At the DFT-PBEsol level, La2FeSnO6 (R-3) (remark: not the ground state) shows a cell volume per atom of 12.8 Å³ per atom. At the DFT-HSE06 level, the yttrium copper oxide YCuO$_{2}$ (C2/m, No. 12) shows a cell volume per atom of 15.3 Å³ per atom. According to rev-vdW-DF2, tetragonal SrRbCl₃ (P4/mbm, tetragonal) has a cell volume per atom of 33.5 Å³ per atom. At the DFT-HSE06 level, Pb3ZnSTe3 (Amm2) shows a cell volume per atom of 32.4 Å³ per atom. According to r2SCAN+SOC, ZrAu$_{2}$ intermetallic (I4/mmm, No. 139) has a cell volume per atom of 18.6 Å³ per atom. At the DFT-r2SCAN level, Mg$_{4}$AgAu$_{5}$InHg (P2/m, No. 10) shows a cell volume per atom of 18.3 Å³ per atom. At the DFT-PBEsol level, the tantalum niobium nitride Ta$_{5}$Nb$_{3}$N$_{6}$ (C2/m, No. 12) shows a cell volume per atom of 11.6 Å³ per atom. At the DFT-PBEsol level, Y$_{3}$Pd$_{3}$Ag$_{2}$ intermetallic (P6$_{3}$/mcm, No. 193) shows a cell volume per atom of 20.7 Å³ per atom. At the DFT-r2SCAN level, Nb$_{3}$Ni$_{2}$ intermetallic (I4/mmm, No. 139) shows a cell volume per atom of 15.1 Å³ per atom. According to DFT-PBEsol, Ag$_{4}$Cu intermetallic (P4/nmm, No. 129) has a cell volume per atom of 15.6 Å³ per atom. At the PET-OMat-S (machine-learned potential) level, Ta2Mo2WCrN6 (Cm) shows a cell volume per atom of 10.1 Å³ per atom. At the DFT-r2SCAN level, AuInBi (P3m1) shows a cell volume per atom of 26.4 Å³ per atom. At the DFT-r2SCAN level, ScIrGa$_{2}$ intermetallic (P2$_{1}$/m, No. 11) shows a cell volume per atom of 16.7 Å³ per atom. According to DFT-r2SCAN, Au2Sn2Sb (Cmc21) has a cell volume per atom of 26.9 Å³ per atom. At the DFT-PBEsol level, La4SbTe2S (P2/m) shows a cell volume per atom of 30.8 Å³ per atom. According to PET-OMat-S (machine-learned potential), hexagonal lanthanum tribromide has a cell volume per atom of 32.2 Å³ per atom. In experiments on LaBr3 (P63/m), the volume is 30.98 Å³/atom (diffraction).